tetragonal ZrWTe₈ (P422), under uniaxial strain of +0.8% in the [110] direction by PBEsol => cell parameter a 6.499 Å, c lattice constant 6.867 Å, crystallographic density D_x 7.421 g/cc, nearest-neighbor distance averaged over all atoms 2.841 Å, shortest center-to-vertex distance in the W coordination polyhedron 2.829 Å, longest W bond length in the first coordination shell 2.831 Å
hcp Ag (P6₃/mmc), -1.5% isotropic strain within the (0001) plane by EAM (force field) => volume per atom 16.8 A^3/atom [experiment: unstrained Ag (P63/mmc): volume 17.81 Å³/atom (diffraction)]
tetragonal Ni₂CoPtAl₄ (P4/mmm) by r2SCAN => ΔH_f -0.72 eV atom⁻¹
monoclinic ordered Mg₀.₅Zn₀.₅Se (Cm) by PET-MAD-S 1.6 (machine-learned potential) => volume per atom 24.5 A^3/atom
ordered GaSe₀.₅S₀.₅, two-dimensional structure by revTPSS (remark: doubtful) => E_vac − E_VBM 6.01 eV
Hf4S5Se3 (Cm), at 4 GPa by PBE+D3(BJ) => volume per atom 21.1 A^3/atom
trigonal CuInNF (P3m1) by WC => ΔH_f -0.54 eV atom⁻¹
hexagonal SrPtAs (P6₃/mmc), under uniaxial strain of -1.2% in the [11̄00] direction by PBE => lowest optical phonon frequency at Γ (imaginary shown as negative) 47.48 cm-1